Within r2SCAN, the V_{Al}⁰ defect (site 2 of 3) in ordered In0.25Al0.75N in P3m1, #156 (32-site supercell) is found to have a total spin magnetic moment of the cell of 3 Bohr magnetons and a largest on-site spin moment of 0.535 Bohr magnetons. Within HSE03, a neutral N vacancy in AlBNP in P3m1 (under -1% of biaxial strain in the (0001) plane (on the ordered crystal's own axes), 36-atom cell) (remark: doubtful) is found to have a calculated largest gap near E_F of 0.701 eV, a total spin magnetic moment of the cell of 0.250 Bohr magnetons and a largest on-site spin moment of 0.046 Bohr magnetons. The Te_{Bi} defect in BaMg2Bi2 in P-3m1, #164 (sublattice concentration 1/12) was studied in r2SCAN+rVV10 (remark: doubtful: it includes the strain energy of another functional's geometry), where its energy of substitution equals -0.4 eV. The (110) facet of vanadium nitride in F-43m, #216 (film 4.6 angstroms in thickness) was studied in r2SCAN+rVV10, where its D(E) averaged from about 0.2 eV below to about 0.2 eV above E_F equals 0.732 states/eV per atom. A film, in (010) orientation, of ordered Hf0.5Zr0.5Si (ca. 11 Å thick, in the ordered crystal's own setting, outermost Zr sites occupied by Nb) was studied in PBE, where its work function equals 4.3 eV. SnGeS2 in Cm was studied in PBE, where its a equals 7.182 Å, its lattice parameter b equals 3.955 Å, its c equals 6.873 Å, its density equals 4.585 g/cm^3, its nearest-neighbor distance averaged over all atoms equals 2.612 Å and its conventional unit cell angle β equals 108.6 °. Within r2SCAN, the Ti_{i}⁰ defect in FeB-type titanium monosilicide (32-site supercell) is found to have a D(E) averaged from about 0.4 eV below to about 0.4 eV above E_F of 0.465 states/eV per atom. Within PBE+D3(BJ), a neutral S vacancy (next to 3 Ta) in TaMoS2Se2 in P3m1 (under -1.5% of biaxial strain in the (0001) plane, 24-atom cell) is found to have an average outward breathing displacement of the defect's nearest neighbours of -0.080 Å and a greatest distance moved by any host atom of 0.100 Å. Within rev-vdW-DF2, ordered W0.25Mo0.75Te1.25Se0.75 in Pm, #6 (remark: doubtful) is found to have an electron band mass of 0.54 m₀. ordered InP0.25As0.5Sb0.25 in Pmm2, #25 was studied in PBEsol0 (remark: doubtful: the step to a band edge, which was taken from another method's bands, may not hold here), where its calculated largest gap near E_F equals 0.578 eV and its calculated E_LUMO − E_HOMO equals 0.578 eV. Within PBE+D3(BJ), ordered SnSTe0.5Se0.5 in P3m1, #156 is found to have an a of 3.797 Å and a c of 24.25 Å. The Au_{Pd} defect in palladium disulfide in Pbca, #61 (sublattice concentration 1/8) was studied in PBE+D3(BJ) (remark: doubtful), where its D(E) averaged from about 0.4 eV below to about 0.4 eV above E_F equals 0.310 states/eV per atom. The (001) facet of zirconium germanate in I41/a, #88 (film 5.3 angstroms in thickness) was studied in optB88-vdW, where its calculated lowest direct bandgap equals 3.735 eV. Within rev-vdW-DF2, ordered LiAl0.5Ga0.5I4 in I-42m, #121 is found to have a V/N of 35 Å3/atom. Within PET-OMat-S (machine-learned potential), ordered Zn0.25Cd0.75Te0.25Se0.75 in R3m, #160 is found to have a bulk modulus B of 44 GPa. Within r2SCAN, a neutral O vacancy (next to 2 Ge and 1 Si) in GeSiO4 in Cmmm (24-atom cell) is found to have a calculated largest gap near E_F of 2.678 eV and a calculated E_LUMO − E_HOMO of 2.678 eV. A neutral In-on-Ni antisite in Ni2In3 in P-3m1 (30-atom cell) was studied in LDA, where its average outward breathing displacement of the defect's nearest neighbours equals 0.098 Å and its greatest distance moved by any host atom equals 0.238 Å. The Al_{Ga}⁰ defect in GaAlO3 in R32, #155 (40-site supercell) was studied in PBE, where its calculated largest gap near E_F equals 3.816 eV and its calculated E_LUMO − E_HOMO equals 3.816 eV. In the lab, GaAlO3 (alloy, R-3c) shows a band gap of 6.45 eV (film, XPS energy-loss onset). The Al_{Si} defect (site 1 of 2) in ordered Sn0.1Si0.4Ge0.5 in I-4m2, #119 (12.5% Al-doped) was studied in PBEsol, where its a equals 3.987 Å, its c equals 28.66 Å, its mean dopant-site bond length (CN = 4) equals 2.458 Å and its per-atom volume change ΔV/V_0 equals 1.060 %. Within r2SCAN, the (001) facet of HfTa2C3 in I4/mmm, #139 (film 13.5 angstroms in thickness) is found to have a specific surface energy of 1.7 J/m^2. A sheet of PdTaNbSe6 in Cm (2 layers) was studied in LDA, where its work function equals 5.5 eV. Within PBE, the (0001) surface of ilmenite NiTiO3 in R-3 (9.0 Å film) (remark: not the ground state) is found to have a magnetization M of 0.4 μB per atom. The V_{O}⁰ defect (site 1 of 2) in silica in P213, #198 (24-site supercell) was studied in r2SCAN, where its average outward breathing displacement of the defect's nearest neighbours equals -0.253 Å. ordered W0.5Mo0.5Te2 in C2/m, #12 was studied in PET-OMat-S+D3(BJ) (machine-learned potential) (remark: without LO-TO splitting), where its top zone-centre optical mode equals 278 cm-1.